First-principles data

LaPdZnSi2 [I-4m2] | HSE06 | min. optical phonon freq. at Γ (imag. as negative): 92.33 cm^-1
zinc sulphide (ZnS) [P6_3mc] | r2SCAN (remark: without LO-TO splitting) | maximum zone-center phonon frequency (no LO-TO splitting): 342 cm^-1 [experiment: ZnS (F-43m): highest zone-centre phonon 276.9 cm⁻¹ (inelastic neutron scattering at room temperature)]